When CdHgSe2 (space group No. 115) is calculated with PET-OMAD-S (machine-learned potential), the cell volume per atom is 28.5 Å³ per atom.
When IrO2 (space group P42/mnm) (at 1.5 GPa) is calculated with DFT-PBEsol, the cell volume per atom is 10.5 Å³ per atom. Measurements on IrO2 (P42/mnm) at ambient pressure find a volume of 10.68 Å³/atom (diffraction).
When NbW7 (space group No. 229) is calculated with MACE-MPA-0 (machine-learned potential), the cell volume per atom is 16.3 Å³ per atom.
When D022 Al3V (uniaxial [110] strain of +4.5%) is calculated with DFT-PBEsol, the cell volume per atom is 14.9 Å³ per atom.
We ran PET-OMAD-S (machine-learned potential) on double perovskite AgAsBr6Cs2 and found that its cell volume per atom is 31.7 Å³ per atom.
When BeHgS2 (space group R3m) (+2.4% uniaxial strain along [0001]) is calculated with PET-OMat-S (machine-learned potential), the cell volume per atom is 20.2 Å³ per atom.
We ran DFT-PBEsol on Ga3Ni2 (space group No. 164) (biaxially strained by -1% in the (0001) plane) and found that its cell volume per atom is 13.3 Å³ per atom. When unstrained Ga3Ni2 (P-3m1) is measured, the volume is 13.89 Å³/atom (diffraction).
When N2ScY (space group No. 160) is calculated with DFT-PBE, the cell volume per atom is 16.4 Å³ per atom.
We ran DFT-PBEsol on Au5Sn (space group No. 155) and found that its cell volume per atom is 17.9 Å³ per atom. When it is measured, the volume is 17.88 Å³/atom (diffraction).
When zinc-blende AlAs (space group F-43m) is calculated with PBE+D4, the cell volume per atom is 22.8 Å³ per atom. Measurements on it find a volume of 22.67 Å³/atom (diffraction).
When α-N2SZr2 (biaxially strained by +1% in the (0001) plane) is calculated with DFT-PBE, the cell volume per atom is 14.9 Å³ per atom. When unstrained N2SZr2 (P-3m1) is measured, the volume is 14.43 Å³/atom (diffraction).
When rocksalt BaS is calculated with DFT-PBE, the cell volume per atom is 33.2 Å³ per atom. As measured, it has a volume of 32.58 Å³/atom (diffraction).
When AlCuTiW (space group No. 216) is calculated with DFT-PBEsol, the cell volume per atom is 14.4 Å³ per atom.
When C2Ta2TiV (space group No. 156) is calculated with DFT-r2SCAN, the cell volume per atom is 12.9 Å³ per atom.
We ran DFT-PBEsol on α-Ti (space group P63/mmc) (at 15 GPa) and found that its cell volume per atom is 15.0 Å³ per atom. When Ti (P63/mmc) at ambient pressure is measured, the volume is 17.66 Å³/atom (diffraction).
We ran PET-OMAD-S (machine-learned potential) on As3B4N (space group No. 215) and found that its cell volume per atom is 11.5 Å³ per atom.
We ran PET-MAD-S 1.6 (machine-learned potential) on L12 Pt3Sc (space group No. 221) (uniaxial [001] strain of +3%) and found that its cell volume per atom is 16.0 Å³ per atom. When unstrained Pt3Sc (Pm-3m) is measured, the volume is 15.45 Å³/atom (diffraction).
We ran revPBE+D3(BJ) on antifluorite Rb2S (space group Fm-3m) (at 4 GPa) and found that its cell volume per atom is 33.3 Å³ per atom. In the lab, Rb2S (Fm-3m) at ambient pressure shows a volume of 37.31 Å³/atom (diffraction).
We ran DFT-PBE on BeNi (space group Pm-3m) and found that its cell volume per atom is 8.9 Å³ per atom.
When BrINa2 (space group No. 123) is calculated with TPSS, the cell volume per atom is 31.4 Å³ per atom.
We ran PET-MAD-S 1.6 (machine-learned potential) on B4PSb3 (space group No. 215) and found that its cell volume per atom is 16.2 Å³ per atom.
When c-AsB is calculated with DFT-PBEsol, the cell volume per atom is 13.6 Å³ per atom. When it is measured, the volume is 13.63 Å³/atom (diffraction).
We ran DFT-PBE on xenotime O4PY (space group No. 141) and found that its cell volume per atom is 12.2 Å³ per atom. Measurements on it find a volume of 11.87 Å³/atom (diffraction).
When HfRh3 (space group No. 221) is calculated with DFT-PBE, the cell volume per atom is 15.4 Å³ per atom. In experiments on it, the volume is 14.96 Å³/atom (diffraction).